Experimentally, CuAl2 (I4/mcm) has a superconducting temperature of 1.02 K (Al2Cu type). At the anisotropic Eliashberg theory in PBEsol level, θ-copper dialuminide (space group I4/mcm) shows a Tc obtained by solving the anisotropic Eliashberg equations of 0.3 K.
At the anisotropic Eliashberg theory in PBEsol level, tetragonal Pd2CaSrH4 (space group P4/mmm) shows a Tc obtained by solving the anisotropic Eliashberg equations of 0.5 K.
At the anisotropic Eliashberg theory in PBEsol level, hexagonal Be5Ti (space group P6/mmm) shows a Tc obtained by solving the anisotropic Eliashberg equations of 0.2 K.
According to anisotropic Eliashberg theory in PBEsol, tetragonal Ga2Tl2Ba (space group I4/mmm) has a Tc obtained by solving the anisotropic Eliashberg equations of 0.2 K.
According to anisotropic Eliashberg theory in PBEsol, monoclinic GaIn3Ba2 (space group Cm) has a Tc obtained by solving the anisotropic Eliashberg equations of 0.0 K.
According to anisotropic Eliashberg theory in PBEsol, LiAgAl2 (space group P4/mmm) has a Tc obtained by solving the anisotropic Eliashberg equations of 0.2 K.
At the anisotropic Eliashberg theory in PBEsol level, Na2Ag (space group I4/mcm) shows a Tc obtained by solving the anisotropic Eliashberg equations of 0.0 K.
At the anisotropic Eliashberg theory in PBEsol level, hexagonal NiCaAsH2 (space group P-6m2) shows a Tc obtained by solving the anisotropic Eliashberg equations of 0.4 K.
According to anisotropic Eliashberg theory in PBEsol, orthorhombic Pd5Hf (space group Cmmm) has a Tc obtained by solving the anisotropic Eliashberg equations of 0.0 K.
According to anisotropic Eliashberg theory in PBEsol, cubic SnHg3Rh4 (space group Im-3m) has a Tc obtained by solving the anisotropic Eliashberg equations of 0.0 K.
According to anisotropic Eliashberg theory in PBEsol, trigonal Al2SrH2 (space group P-3m1) has a Tc obtained by solving the anisotropic Eliashberg equations of 0.0 K.
According to anisotropic Eliashberg theory in PBEsol, Pd3TlInSe2 (space group R-3m) has a Tc obtained by solving the anisotropic Eliashberg equations of 0.3 K.
Experiment gives W2B (I4/mcm) a superconducting temperature of 3.2 K. According to anisotropic Eliashberg theory in PBEsol, W2B (space group I4/m) has a Tc obtained by solving the anisotropic Eliashberg equations of 5.6 K.
At the anisotropic Eliashberg theory in PBEsol level, tetragonal AlTi2Sb3 (space group P-4m2) shows a Tc obtained by solving the anisotropic Eliashberg equations of 0.0 K.
When PdLaSi3 (I4mm) is measured, the superconducting temperature is 2.6 K (BaNiSn3 type). According to anisotropic Eliashberg theory in PBEsol, tetragonal PdLaSi3 (space group I4mm) has a Tc obtained by solving the anisotropic Eliashberg equations of 0.4 K.
According to anisotropic Eliashberg theory in PBEsol, cubic RhLi7 (space group Fm-3m) has a Tc obtained by solving the anisotropic Eliashberg equations of 0.2 K.
According to anisotropic Eliashberg theory in PBEsol, tetragonal Ga2YLa2 (space group P4/mbm) has a Tc obtained by solving the anisotropic Eliashberg equations of 2.8 K.
At the anisotropic Eliashberg theory in PBEsol level, tetragonal Ir2CaSiP (space group I4mm) shows a Tc obtained by solving the anisotropic Eliashberg equations of 0.0 K.
According to anisotropic Eliashberg theory in PBEsol, trigonal PdBa3 (space group P-3m1) has a Tc obtained by solving the anisotropic Eliashberg equations of 0.0 K.
At the anisotropic Eliashberg theory in PBEsol level, orthorhombic InAuBaSb (space group Cmcm) shows a Tc obtained by solving the anisotropic Eliashberg equations of 2.5 K.
According to anisotropic Eliashberg theory in PBEsol, orthorhombic Sn2RhCa (space group Cmcm) has a Tc obtained by solving the anisotropic Eliashberg equations of 0.0 K.
According to anisotropic Eliashberg theory in PBEsol, cubic Ru4Nb3Sc (space group Im-3m) has a Tc obtained by solving the anisotropic Eliashberg equations of 20.2 K.
At the anisotropic Eliashberg theory in PBEsol level, BaCuSi (space group P-6m2) shows a Tc obtained by solving the anisotropic Eliashberg equations of 1.7 K.
At the anisotropic Eliashberg theory in PBEsol level, trigonal Ti2CaN3 (space group P-3m1) shows a Tc obtained by solving the anisotropic Eliashberg equations of 7.5 K.